DFT results

- tetragonal Sc4HfTaCo6 (#139): r2SCAN (remark: without LO-TO splitting) highest zone-center phonon 287 cm⁻¹
- tetragonal GdSnC (#129): HSE06 (remark: doubtful: it relaxed to a cell whose proportions differ from the given one's by over 8%) calculated band gap 0.00 eV
- hexagonal AuAgIn2O4 (#187), at 4 GPa: HSE06 calculated band gap 0.81 eV
- rhombohedral Bi2Te3 (#166), +1.5% uniaxial strain parallel to [11-20]: RS-DDH calculated band gap 0.57 eV; vs experimental value: unstrained Bi2Te3 (rhombohedral tetradymite, R-3m): band gap = 0.13 eV (earlier experiments)
- rhombohedral Al6GaN3As4 (#160): SevenNet-l3i5 (machine-learned potential) lowest optical phonon at the zone centre (negative if imaginary) 32.87 cm⁻¹
- tetragonal ZnCd4S4Te (#82): mBEEF volume 26.2 Å³ per atom
- orthorhombic BaMg3 (#47): HSE06 (remark: doubtful: it includes the strain energy of another functional's geometry) formation energy 0.03 eV per atom
- tetragonal BeCd3Se4 (#121), constrained to the BeZn3Se4 lattice: r2SCAN calculated smallest direct gap 2.086 eV
- tetragonal Na2InGaTe4 (#121): r2SCAN electron effective mass 0.16 electron masses
- trigonal AlGa3O4F4 (#156): r2SCAN+D3(BJ) elastic constant C13 46.38 GPa, elastic constant C33 437.7 GPa, elastic constant C44 55.66 GPa, Poisson's ratio (Hill average) 0.322
- monoclinic CrCuTe4 (#10): HSE06 density of states within about 0.2 eV of the Fermi level 0.186 states/eV per atom, spin polarisation near the Fermi level 22.77 %, largest spin moment on one atom 3.389 μB
- cubic SrPd4Ag (#216): PET-OMAD-S (machine-learned potential) longitudinal speed of sound in a polycrystal 4.197 km/s, transverse speed of sound in a polycrystal 2.070 km/s, elastic Debye temperature 264.8 K
- zinc-blende ZnS: PBEsol mean lattice thermal conductivity at 300 K with a single isotope of each element 47.98 W/(m K)
- tetragonal InAl2P2Sb (#119): BEEF-vdW (remark: without LO-TO splitting) highest zone-center phonon 390 cm⁻¹
- orthorhombic AlTiZnGa (#47): PBEsol bulk modulus 118 GPa
- PdV (Pm-3m): r2SCAN+rVV10 volume 14.8 Å³ per atom